hexagonal Sc₆GaTe₂ in P6̄2m by r²SCAN => E_f -0.82 eV/atom
trigonal Re₂S₃Se in P3m1 by PBE+D3(BJ) => E_f -0.33 eV/atom
rhombohedral Mg₅In in R32 by GGA-PBEsol => E_f -0.05 eV/atom
monoclinic ZrTiCl₈ in P2 by PET-OMAD-S+D3(BJ) (machine-learned potential) => E_f -1.78 eV/atom
rhombohedral InGa₆Sb₇ in R3m by WC (remark: doubtful: it includes the strain energy of another functional's geometry) => E_f -0.10 eV/atom
cubic MoC in Fm-3m by DFT-LDA => E_f 0.08 eV/atom [experimental value: MoC (phase not stated): formation enthalpy -28.5 kJ/mol (298.15 K)]
orthorhombic HfTaCo₆Al₄ in Pmm2 by PET-OMat-S (machine-learned potential) => E_f -0.48 eV/atom
trigonal InB₅N₆ in P3m1 by r2SCAN+D3(BJ)-ATM+SOC => E_f -0.64 eV/atom
tetragonal LaAgAl₃ in I4mm by RPBE (remark: doubtful: it includes the strain energy of another functional's geometry) => E_f -0.44 eV/atom
cubic SbO₂ in Fm3̄m by PW91 => E_f -0.93 eV/atom [experimental value: Sb2O4 (phase not stated): formation enthalpy -895 kJ/mol (298 K)]
triclinic Sb₄Se₃Te₃ in P1̄ by r2SCAN+rVV10 (remark: doubtful: it includes the strain energy of another functional's geometry) => E_f -0.19 eV/atom
HGaO2 in Pa-3 by MACE-MPA-0 (machine-learned potential) => E_f -1.61 eV/atom [experimental value: HGaO2 (Pnma): formation enthalpy -705.1 kJ/mol (powder, from solubility measurements and heat-capacity entropy)]
tetragonal SnGeSi₆ in P4̄2m by DFT-LDA => E_f 0.07 eV/atom
cubic SrMg₂ in Fd3̄m by r²SCAN (remark: doubtful: it includes the strain energy of another functional's geometry) => E_f -0.11 eV/atom [experimental value: SrMg2 (MgZn2 type (C14), P63/mmc): formation enthalpy -21.3 kJ/mol, or -0.0737 eV/atom (298 K)]
monoclinic Y₆ScAlN₈ in C2/m by GGA-PBEsol => E_f -1.74 eV/atom
hexagonal GeSiO₄ in P6₃ by GGA-PBE => E_f -2.18 eV/atom